Crystal	Space group	System	Theory	Remark	Volume [Å³ per atom]	lab value
Hf5IrGa2	I4/mmm	-	r2SCAN	-	19	-
Hf₄TaN₄	No. 87	-	optB88-vdW	-	13	-
Ga₅Al₃As₈	No. 160	+1% uniaxial strain along [11-20]	PET-MAD-S 1.6 (machine-learned potential)	-	23	-
Sc4PTeSeS	P2/m	-	PET-OMAD-S (machine-learned potential)	-	20	-
InGa₂TeSe₂	No. 156	at 0.5 GPa	rev-vdW-DF2	-	28	-
Ta₄ReTe₁₀	No. 8	+2% biaxial strain in the (001) plane	r²SCAN+rVV10	-	28	-
Ti₂NbCu₆Al₃	No. 123	-	PBEsol	-	13	-
LaFCl2	P63/mmc	+0.8% biaxial strain in the (0001) plane	HSE06+D3	-	25	-
Mn4Co3Fe	P4/mmm	-	r2SCAN	doubtful	12	-
In₃AlO	No. 221	-	mBEEF	-	21	-
Fe6GaTl	P4/mmm	-	PBEsol	-	13	-
YTaN2O	P3221	-	r2SCAN	-	13	-
In₃Ga₄SbAs₆	No. 8	-	GFN1-xTB (tight binding)	-	25	-
Ca₂Cu₆P₅	No. 139	-1.6% biaxial strain in the (001) plane	r2SCAN	-	15	-
KPbTa₂O₆	No. 225	+1% uniaxial strain along [110]	SevenNet-0 (machine-learned potential)	-	13	-
C2H8FN4O4P	Cc	-	rVV10	doubtful: the cell isn't fully relaxed	9	volume = 9.40 Å³/atom (120 K, diffraction)
NbWGe2Si2	C2/m	+1.6% biaxial strain in the (001) plane	PET-MAD-S 1.6 (machine-learned potential)	-	15	-
Hf2STe3	C2/m	+3% biaxial strain in the (100) plane	rev-vdW-DF2	-	31	-
Cu₂Pt	No. 164	-	PET-OMat-S (machine-learned potential)	-	13	-
RuNi₂Ga	No. 123	-	r2SCAN	doubtful	12	-
zincblende mercury sulfide	-	+1.5% biaxial strain in the (001) plane	Stillinger-Weber (force field)	-	25	unstrained HgS (F-43m): volume = 25.05 Å³/atom (diffraction)
beta-CuCNS	No. 160	-1.6% uniaxial strain along [11-20]	PBEsol	-	17	unstrained CuCNS (Pbca): volume = 16.53 Å³/atom (diffraction)
Sn₃Ge₂Si	No. 156	+0.75% biaxial strain in the (0001) plane	r2SCAN	-	29	-
In₂Al₃As₃Sb₂	No. 44	-	r2SCAN	-	28	-
AgAuGa₂Se₄	No. 82	+1.5% uniaxial strain along [100]	r2SCAN	-	25	-
Li₂RaPbSe₄	No. 121	-	MS0	-	29	-
Cs2RbAsF6	Fm-3m	-1.2% biaxial strain in the (110) plane	PBEsol	-	21	-
CaC₂ (calcium carbide)	No. 139	at 4 GPa	PBEsol	-	15	CaC2 (P-1) at ambient pressure: volume = 16.32 Å³/atom (diffraction)
BaCaRh₄In₂	No. 10	+3.6% biaxial strain in the (001) plane	PET-OMat-S (machine-learned potential)	-	26	-
PtTiGeSi	No. 99	-	rSCAN	-	15	-
Ga₃AlN₂As₂	No. 6	-	PET-MAD-S 1.6 (machine-learned potential)	-	16	-
In2Al2NAs3	P-4m2	-	LAK	-	23	-